- TaW$_{2}$Mo in Pm: r²SCAN lattice constant a 2.772 Å, lattice constant b 4.501 Å, lattice constant c 5.295 Å, density 16.46 g/cm³, mean distance to the nearest neighbour 2.752 Å, β of the conventional cell 100.1 °
- BaCaZn$_{2}$Sn$_{2}$ in P$\bar{3}$m1: LDA volume 25.2 Å³/atom
- Pt$_{7}$Ni in Fm$\bar{3}$m: EAM (force field) bulk modulus 282 GPa
- Ta$_{2}$CrIr in P4/mmm, at 16 GPa: PBEsol density of states within about 0.2 eV of the Fermi level 0.608 states/eV per atom, mean Fermi velocity 4.148 10⁵ m/s
- LaNi$_{2}$Si in R$\bar{3}$m: MACE-MPA-0 (machine-learned potential) volume 17.6 Å³/atom; vs observed: volume 17.63 Å³/atom (293 K, diffraction)
- WNbS$_{2}$Se$_{2}$ in R3m: r2SCAN+rVV10 calculated band gap 0.00 eV
- Hg$_{5}$S$_{4}$Te in I$\bar{4}$m2, on the lattice of Cd5S4Te: HISS calculated band gap 0.33 eV
- Rb$_{2}$SrMgSb$_{2}$ in P$\bar{4}$m2: PBEsol formation energy -0.65 eV/atom